r2SCAN meta-GGA predicts that Nb6ZrHfN8 [Fmmm, #69] has an average volume per atom of 11.0 Å³ per atom.
DFT-LDA predicts that CSe2 [Cmce, #64] has an average volume per atom of 24.2 Å³ per atom.
PET-MAD-S 1.6 (machine-learned potential) gives KAt [P63/mmc, #194] an average volume per atom of 62.0 Å³ per atom.
MACE-MPA-0 (machine-learned potential) gives SnGe3S2TeSe [Cm, #8] (under 1.5 GPa) an average volume per atom of 23.6 Å³ per atom.
DFT (PBEsol) gives cubic TaBiBa2O6 an average volume per atom of 15.8 Å³ per atom.
PET-OMat-S (machine-learned potential) predicts that Eu2BiSb2 [Immm] has an average volume per atom of 32.0 Å³ per atom.
DFT (PBEsol) predicts that SrBaKO6At [F-43m, #216] has an average volume per atom of 16.5 Å³ per atom.
r2SCAN meta-GGA gives Ruddlesden-Popper Ba2SnO4 [I4/mmm] (+1% uniaxial strain along [110]) an average volume per atom of 16.6 Å³ per atom. In the lab, unstrained Ba2SnO4 (I4/mmm) shows a volume of 16.17 Å³/atom (diffraction).
r2SCAN meta-GGA gives Mn4N [Pm-3m] (+1.6% uniaxial strain along [111]) (remark: doubtful) an average volume per atom of 12.7 Å³ per atom. Experiment gives unstrained Mn4N (Pm-3m) a volume of 11.57 Å³/atom (diffraction).
r2SCAN meta-GGA gives Au4V [C2/m, #12] ((100) biaxial strain, ε = +1%) an average volume per atom of 17.1 Å³ per atom.
DFT (PBEsol) predicts that Ni2ZrSi2 [I4/mmm, #139] ((100) biaxial strain, ε = +2%) has an average volume per atom of 13.7 Å³ per atom. Experimentally, unstrained Ni2ZrSi2 (I4/mmm) has a volume of 13.61 Å³/atom (diffraction).
PET-OMat-S (machine-learned potential) gives NaGe6 [Cmcm] an average volume per atom of 23.5 Å³ per atom.
rVV10 gives C4H6S4 [P21/c, #14] an average volume per atom of 12.6 Å³ per atom. Measurements on it find a volume of 13.47 Å³/atom (293 K, diffraction).
vdW-DF gives MoAl [C2/m, #12] an average volume per atom of 16.0 Å³ per atom.
SCAN gives Ga2AsBi [I-42d] (at 4.5 GPa) an average volume per atom of 25.0 Å³ per atom.
HSEsol predicts that Fe2TiSi [Fm-3m, #225] has an average volume per atom of 10.9 Å³ per atom.
r2SCAN meta-GGA gives PbGa5Sr5 [P-6m2, #187] an average volume per atom of 27.8 Å³ per atom.
DFT (PBEsol) gives Pd2SmLiP2 [P-3m1, #164] (under uniaxial strain of +1.2% in the [1-100] direction) an average volume per atom of 16.0 Å³ per atom.
SevenNet-l3i5 (machine-learned potential) predicts that FeCo3 [Pmmn, #59] has an average volume per atom of 10.6 Å³ per atom.
r2SCAN meta-GGA predicts that Cd2Zn4S3Se3 [P3m1] has an average volume per atom of 23.0 Å³ per atom.
r2SCAN meta-GGA gives Cr2TeO6 [P42/mnm] (spins ferromagnetic) an average volume per atom of 10.4 Å³ per atom. Measurements on Cr2TeO6 (P42/mnm) find a volume of 10.35 Å³/atom (diffraction).
r²SCAN+rVV10 predicts that Sc3Y3AsS5 [Cm, #8] has an average volume per atom of 19.8 Å³ per atom.
PET-OMat-S (machine-learned potential) gives AlCu4Sc5 [P4/mmm, #123] (under uniaxial strain of +4.5% in the [100] direction) an average volume per atom of 17.8 Å³ per atom.
OFR2 gives In3AuSc2 [P3m1, #156] an average volume per atom of 21.9 Å³ per atom.
r²SCAN-L gives SnTe2 [I4/mcm, #140] an average volume per atom of 32.3 Å³ per atom.
DFT (PBEsol) gives Sc2Ba2O5 [P4/mmm, #123] an average volume per atom of 15.4 Å³ per atom.
r2SCAN meta-GGA predicts that Hg5SeTe4 [I-4m2] has an average volume per atom of 34.4 Å³ per atom.
PET-OMat-S (machine-learned potential) gives Ni3PtV2 [P4/mmm, #123] an average volume per atom of 12.4 Å³ per atom.
MACE-MPA-0 (machine-learned potential) gives NiAlPb [F-43m] an average volume per atom of 19.2 Å³ per atom.
DFT (PBEsol) predicts that Zn2Cd3MgS6 [P3m1, #156] ((11-20) biaxial strain, ε = -3%) has an average volume per atom of 22.0 Å³ per atom.
PET-OMat-S (machine-learned potential) predicts that Ta4Ca3NaN8 [R-3m, #166] (under uniaxial strain of -1.5% in the [11-20] direction) has an average volume per atom of 12.0 Å³ per atom.
r2SCAN meta-GGA gives Ni5Pt4Ru2Fe2 [Cm, #8] an average volume per atom of 13.0 Å³ per atom.